First-principles data

CdZn2Se3 [P3m1], tellurium on the selenium site (next to 4 Zn), 1 of 12 replaced by DFT (PBE) -> calculated maximum bandgap in the neighbourhood of the Fermi energy 0.711 eV, calculated energy gap between occupied and unoccupied states 0.711 eV
ScGeSbTe4 [R3m] by rev-vdW-DF2 -> average volume per atom 29.8 Å³/atom
germanium, tin at a substitutional site, 1 of 32 replaced by GFN1-xTB (tight binding) -> DOS within ~0.4 eV of E_F 0.060 states/eV per atom
α-molybdenum(III) chloride [C2/m], neutral native molybdenum interstitial, Cl-rich case, periodic cell with 32 atoms by DFT (PBE) (remark: doubtful: it includes the strain energy of another functional's geometry) -> E_form 7.41 eV
SnSi2Ge3 [Cm], neutral Si-on-Ge antisite (next to 1 Ge, 1 Si and 2 Sn), 36-atom cell by DFT (PBE) -> calculated energy gap between occupied and unoccupied states 0.164 eV
zinc-blende BP [F-43m] by DFT (r2SCAN) -> average volume per atom 11.6 Å³/atom; vs expt.: volume 11.68 Å³/atom (diffraction)
PdNiGeSi [Pmn21] by PW91 (remark: doubtful: it includes the strain energy of another functional's geometry) -> formation enthalpy -0.40 eV/atom
Hf2VSe6, nanosheet by DFT (PBEsol) -> DOS within ~0.4 eV of E_F 0.441 states/eV per atom, spin polarization P close to the Fermi level 72.30 %, largest single-site spin moment (m_max) 1.206 Bohr magnetons
tetragonal barium iron arsenide by DFT (PBE) (remark: doubtful) -> average volume per atom 19.8 Å³/atom; vs expt.: volume 20.43 Å³/atom (293 K, diffraction)
MgO [Fm-3m], (110) surface, 6.0 Å film by DFT (PBE) -> mean NN distance 2.009 Å, geometric slab thickness excluding atomic radii 4.416 Å, minimum distance between any two atoms 2.002 Å
Cd4Hg2Se5S [P3m1] by PET-OMat-S (machine-learned potential) -> bulk modulus K 44 GPa
Al3BAs4 [P-43m] by DFT (PBE) -> bulk modulus K 77 GPa
GeSiN2O [Cm], neutral germanium-site vacancy, calculated in a cell of 30 atoms by DFT (PBE) -> cell spin magnetic moment 4 Bohr magnetons, largest single-site spin moment (m_max) 0.392 Bohr magnetons
Ta [Im-3m] by EAM (force field) -> average volume per atom 18.0 Å³/atom; vs expt.: volume 18.01 Å³/atom (diffraction)
MoSi3C4 [Cm], P substituting for Si (site 5 of 6), 1 in 12 by DFT (r2SCAN) -> DOS within ~0.4 eV of E_F 0.200 states/eV per atom
NbSSe [P3m1], nanosheet, 4 monolayers by PBE+D3(BJ) -> mean NN distance 2.512 Å, geometric thickness (center to center of the outermost atoms) 21.02 Å, avg. interlayer spacing 5.923 Å
ilmenite-type lithium metaarsenate [R-3], tin on the arsenic site, 1 of 8 replaced by DFT (LDA) -> cell spin magnetic moment 0.999 Bohr magnetons, largest single-site spin moment (m_max) 0.078 Bohr magnetons
cubic KBH4 [F-43m], (110) surface, 9.5 Å film by DFT (r2SCAN) -> CBM depth below vacuum 0.71 eV
ordered Mg0.25Cd0.25Zn0.5S [R3m], indium on the zinc site (site 2 of 2), 1 of 8 replaced by optB88-vdW (remark: doubtful) -> substitutional energy 1.44 eV
YLuSe2F2 [R-3m], (11-20) surface, 4.0 Å film by DFT (PBE) -> γ_surf 0.37 J/m^2
Ta2SnSe6 [C2/m], sheet, 1 layer by MACE-MPA-0 (machine-learned potential) (remark: doubtful: it includes the strain energy of another functional's geometry) -> formation enthalpy -0.63 eV/atom
Hf2ZrSnO8 [Pm] by DFT (LDA) -> formation enthalpy -3.43 eV/atom
rutile vanadium(IV) oxide [P42/mnm], (100) surface plane, 4.6 Å slab by DFT (PBE) -> γ_surf 0.61 J/m^2
Mg3CdZn2O6 [P3m1], N substituting for O (site 2 of 6), 16.7% N by rSCAN (remark: doubtful) -> cell spin magnetic moment 1 Bohr magnetons, largest single-site spin moment (m_max) 0.630 Bohr magnetons
Cd6SSe5 [Cm], neutral cadmium-site vacancy (site 2 of 6), calculated in a cell of 24 atoms by DFT (PBE) (remark: doubtful: the moment doesn't fit the electron count, so bands are partly filled on this k-mesh) -> cell spin magnetic moment 1.398 Bohr magnetons, largest single-site spin moment (m_max) 0.209 Bohr magnetons
titanium orthosilicate [Cmmm], (010) surface plane, 12.7 Å slab by DFT (PBE) -> mean NN distance 1.819 Å, geometric slab thickness excluding atomic radii 12.09 Å, minimum distance between any two atoms 1.707 Å
HfSnTe4 [P2/m] by PBE+D3(BJ) -> DOS within ~0.4 eV of E_F 0.493 states/eV per atom
rock-salt BaS [Fm-3m], (110) surface, 15.7 Å film by DFT (PBEsol) -> E_vac − E_VBM 3.83 eV; vs expt.: BaS (cubic, Fm-3m): ionisation energy 4.9 eV (298 K, photoelectric threshold)
GeHfSiN4 [Pm] by DFT (PBE) (remark: doubtful: it includes the strain energy of another functional's geometry) -> energy relative to the composition-weighted average of GeSi2N4 and GeHf2N4 in their Pm forms 44.49 meV per atom
ordered W0.5Mo0.5SSe [Cm], nanosheet, 1L by DFT (LDA) -> CBM depth below vacuum 4.01 eV
Si2CGe [R3m], neutral antisite germanium on the silicon sublattice (next to 4 C), 32-atom supercell, referenced to the pure elements by PBEsol+D3 (remark: doubtful: it includes the strain energy of another functional's geometry) -> E_form 0.80 eV
ordered Hf0.5Ti0.5GeSi [C2] by MACE-MPA-0 (machine-learned potential) -> arithmetic mean of the Voigt and Reuss shear moduli 87.81 GPa, E_VRH 217.9 GPa, VRH Poisson's ratio 0.241, longitudinal sound speed in the polycrystalline material 5.894 km/s, transverse sound velocity v_t of the polycrystalline aggregate 3.445 km/s, elastic-constant Debye temperature T_D 451.4 K